Calculated properties

## tetragonal LiCsS (P4/nmm)
GW (G0W0@r2SCAN) results
theoretical band gap: 4.49 eV

## cubic TaO2 (Fm-3m)
r2SCAN meta-GGA results
theoretical band gap: 0.00 eV
measured: TaO2 (P42/mnm): band gap 0.3 eV (film, spectroscopic ellipsometry)

## orthorhombic Bi2DyCsSe5 (Pnma)
r2SCAN+rVV10 results
E_form: -1.17 eV per atom

## hexagonal Pd3Rh3Ru12Li2 (P-6m2)
r2SCAN meta-GGA results
E_form: -0.07 eV per atom

## perovskite-type YRh3B (Pm-3m), (211) surface
r2SCAN+rVV10 results
work function φ: 4.10 eV

## rhombohedral TaScCN (R3m)
r2SCAN meta-GGA results
total magnetic moment per atom: 0.00 Bohr magnetons per atom

## hexagonal Mo3BaS3 (P63/m)
r2SCAN meta-GGA results
cell volume per atom: 20.7 A^3/atom

## hexagonal Al3ZrC3 (P63/mmc)
r2SCAN meta-GGA results
G: 154 GPa
Young's modulus of elasticity: 365 GPa